Calculated properties

Formula & Space group & System & measured & Method & Remark & Result \\
\hline
SnSi$_{2}$O$_{6}$ & C2, monoclinic & -1.5% uniaxial strain along [100] & - & PET-MAD-S 1.6 (machine-learned potential) & - & lowest zone-center optical phonon frequency (negative if imaginary) 114.7 cm⁻¹ \\
matlockite (PbFCl) & P4/nmm, tetragonal & +3% biaxial strain in the (001) plane & unstrained PbFCl (P4/nmm): volume = 20.40 Å³/atom (diffraction) & SevenNet-l3i5 (machine-learned potential) & - & V/N 21.5 Å³/atom \\
AgCrS2 & R3m & +2% biaxial strain in the (0001) plane & unstrained AgCrS2 (R3m): ordered moment = 2.66 μB (for Cr, 1.5 K, neutron powder diffraction) & LDA (VWN) & - & maximum atom-resolved spin moment 2.725 μ_B \\
Fe6Co5Ni & Cmmm & +1% biaxial strain in the (100) plane & - & EAM (force field) & - & strain energy E$_{s}$ 0.820 meV/atom; direction-averaged in-plane stress σ$_{ip}$ (positive for tension) 1.203 GPa \\
CuCo$_{3}$ & Cmmm, orthorhombic & - & - & PBEsol & - & V/N 10.6 Å³/atom \\
NbMo2ReS8 & P-6m2 & - & - & PBE+D3(BJ) & - & a-axis lattice constant 3.203 Å; c lattice constant 23.72 Å; crystal density 5.732 g/cc; mean nearest-neighbor separation 2.413 Å; shortest Re–neighbor distance in the first coordination shell 2.386 Å; longest Re–neighbour distance in the first coordination sphere 2.386 Å \\
Ge$_{2}$Si & Imm2, orthorhombic & at 2 GPa & - & LDA & doubtful & CBM effective mass 0.25 mₑ \\
Mn$_{6}$GeSi & P4/mmm, tetragonal & - & - & PET-OMat-S (machine-learned potential) & not the ground state & V/N 12.0 Å³/atom \\
Li$_{3}$NaH$_{4}$ & Pmmm, orthorhombic & - & - & PBE & doubtful & static ε$_{r}$ 38.2 \\
Ni$_{4}$CoSi$_{10}$ & Immm, orthorhombic & -1% biaxial strain in the (100) plane & - & PBEsol & - & longest Ni–neighbour distance in the first coordination sphere 2.327 Å; relative change in the (100) interplanar spacing 0.876 % \\
tetradymite-type Bi$_{2}$Se$_{2}$Te & - & - & volume = 29.43 Å³/atom (diffraction) & r2SCAN+rVV10 & - & V/N 30.8 Å³/atom \\
gamma-In2S3 & P-3m1 & -1% biaxial strain in the (0001) plane & In2S3 (γ, P-3m1): optical gap = 1.88 eV (300 K, As-doped, absorption) & HSE06@PBE & - & calculated band gap 1.30 eV \\